Simulation summary

PBE predicts that a (11-20)-cut slab of Al2InN3 (approximately 10 Å thick, indexed in the ordered unit cell, with Sc on the outermost In sites) has an electron affinity of 2.97 eV.

PBE predicts that the (11-20) surface of YAlO3 (R-3c) (5.3 Å film) has an electron affinity of 2.32 eV.

r²SCAN+rVV10 predicts that a two-dimensional structure of ordered W0.5Mo0.5O3 (Pm) (2L) (remark: doubtful) has an electron affinity of 8.14 eV.

When InSb (F-43m) is measured, the electron affinity is 4.59 eV. LDA predicts that the (11-20) surface of wurtzite InSb (P63mc) (9.4 Å film) has an electron affinity of 3.95 eV.

PBEsol predicts that a sheet of MoSSe (remark: doubtful) has an electron affinity of 3.94 eV.

Measurements on OSn (P4/nmm) find an electron affinity of 3.8 eV (printed film about 4 nm thick, UPS). PBEsol+D3 gives a two-dimensional structure of tetragonal OSn (1 monolayer) an electron affinity of 2.28 eV.

In the lab, O2Zr (phase not stated) shows an electron affinity of 2.4 eV. TPSS predicts that the (100) facet of tetragonal O2Zr (5.4-Å-thick slab) has an electron affinity of 1.92 eV.

PBEsol gives the (11-20) surface of PdPtF6 (R-3) (7.9 Å film) an electron affinity of 7.72 eV.

vdW-DF-cx predicts that the (0001) surface of ilmenite CdSnO3 (R-3) (10.0 Å film) has an electron affinity of 4.69 eV.

HSE06 predicts that a two-dimensional structure of ordered ZrNCl0.5Br0.5 (R3m) (2L) (remark: doubtful) has an electron affinity of 4.22 eV.

PBE0@PBE predicts that the (010) facet of ordered Ge0.5Si0.5O2 (Cmmm) (9.2-Å-thick slab) has an electron affinity of 4.59 eV.

vdW-DF-C09 gives the (100) facet of orthorhombic HfO3Sr (Pnma) (8.7-Å-thick slab) an electron affinity of 1.97 eV.

In the lab, SiO2 (phase not stated) shows an electron affinity of 0.9 eV. HSE06 gives the (110) surface of stishovite (SiO2) (P42/mnm) (9.0 Å film) an electron affinity of 3.81 eV.

LDA gives the (11-20) facet of ordered Mg0.5Cd0.5S (P3m1) (8.1-Å-thick slab) an electron affinity of 4.07 eV.

TPSS predicts that the (10-10) facet of Pb3S2Se (P-3m1) (3.7-Å-thick slab) has an electron affinity of 3.40 eV.

PBE gives the (11-20) surface of Y4CdAs4S (R3m) (9.0 Å film) an electron affinity of 3.31 eV.

LDA gives a two-dimensional structure of ordered Hf0.5Zr0.5SSe (Cm) (2L) (remark: doubtful) an electron affinity of 5.52 eV.

LDA gives the (11-20) facet of ordered PbS0.5Te0.5 (R-3m) (4.4-Å-thick slab) an electron affinity of 3.51 eV.

PBE predicts that the (11-20) surface of ZnSiN2 (P3m1) (9.2 Å film) has an electron affinity of 4.10 eV.

PBE+rVV10L gives a two-dimensional structure of ordered In0.5Al0.5Se (remark: doubtful) an electron affinity of 3.92 eV.

PBE+D3(BJ) gives a two-dimensional structure of HfPtSSe3 (Pm) (1 monolayer) (remark: doubtful) an electron affinity of 4.72 eV.

PBEsol predicts that the (010) facet of Bi2Pb2Te5 (Cm) (9.5-Å-thick slab) has an electron affinity of 4.53 eV.

PBE predicts that the (110) facet of cubic FLaO (F-43m) (10.2-Å-thick slab) has an electron affinity of 1.07 eV.

HSE06@PBE predicts that the (100) facet of ordered Ga0.2Al0.8As (Imm2) (8.0-Å-thick slab) has an electron affinity of 3.91 eV.

PBEsol gives a two-dimensional structure of Sc2Se2Te an electron affinity of 4.68 eV.

PBE+D3(BJ) gives a two-dimensional structure of ordered InSe0.5S0.5 (P3m1) (3L) (remark: doubtful) an electron affinity of 4.85 eV.

r²SCAN+rVV10 predicts that a two-dimensional structure of BiSbTe3 (R3m) (1 monolayer) (remark: doubtful) has an electron affinity of 4.16 eV.

PBE+D3(BJ) gives a two-dimensional structure of CdI2-type HfS2 (3L) an electron affinity of 5.23 eV.

RPBE gives the (001) facet of F6Li2Pt (P4_2/mnm) (18.3-Å-thick slab) an electron affinity of 4.34 eV.

LDA gives the (11-20) facet of ordered Mg0.25Cd0.25Zn0.5O (P3m1) (8.3-Å-thick slab) an electron affinity of 4.50 eV.

HSE06@PBE gives a two-dimensional structure of Br2I2PbSr (C2/m) (1 monolayer) an electron affinity of 3.57 eV.

PBE predicts that a (001)-cut slab of MgO3Si (thickness ≈ 7 Å, S substituted for the outermost O) has an electron affinity of 4.25 eV.